Simulation summary

## rocksalt TiC (Fm-3m, no. 225), at 4 GPa
MEAM (force field) results
volume: 10.6 Å³ per atom
measured: TiC (Fm-3m) at ambient pressure: volume 10.13 Å³/atom (diffraction)